Calculated properties

HSE06 predicts that tetragonal Be$_2$SiSe$_4$ in I-4, no. 82 has a calculated bandgap energy of 2.87 eV.

HSE06 predicts that K3BP2 in P21/c has a calculated bandgap energy of 2.64 eV.

G0W0 with spin-orbit coupling predicts that rhombohedral CsBrF$_2$ in R-3m, no. 166 has a calculated bandgap energy of 6.94 eV.

HSE06 predicts that cotunnite strontium difluoride has a calculated bandgap energy of 9.42 eV.

r2SCAN+D4 predicts that YbPt2 in Fd-3m has a calculated bandgap energy of 0.00 eV.

r2SCAN gives orthorhombic InNaO in Cmcm, no. 63 a calculated bandgap energy of 0.00 eV.

HSE06 predicts that hexagonal MgK$_6$O$_4$ in P6$_3$mc, no. 186 has a calculated bandgap energy of 3.15 eV.

r2SCAN gives half-Heusler LiMgP in F-43m a calculated bandgap energy of 1.91 eV. Experiment gives it an optical gap of 2.43 eV (taken as a direct gap, at an unstated temperature).

HSE06 gives tetragonal MgCaSb in I4/mmm, no. 139 a calculated bandgap energy of 0.00 eV.

HSE06 predicts that monoclinic Cd$_8$Rb$_6$O$_{11}$ in C2/c, no. 15 has a calculated bandgap energy of 2.11 eV.

HSE06 gives rhombohedral Hg$_3$S$_3$O$_4$ in R3m, no. 160 a calculated bandgap energy of 3.60 eV.

PBE0 predicts that orthorhombic LuBa$_3$Sb$_2$O$_9$ in Immm, no. 71 has a calculated bandgap energy of 3.59 eV.

DD-r2SCANH predicts that monoclinic LiClF$_2$ in C2/c, no. 15 has a calculated bandgap energy of 7.35 eV.

r2SCAN gives PaPtP in Cc a calculated bandgap energy of 0.14 eV.

GW (G₀W₀@r2SCAN) gives LiScS2 in R-3m a calculated bandgap energy of 3.12 eV.

r2SCAN gives rhombohedral Sn$_3$PO$_4$F$_3$ in R3, no. 146 a calculated bandgap energy of 4.27 eV. When it is measured, the band gap is 4.31 eV (powder, 295 K, diffuse reflectance).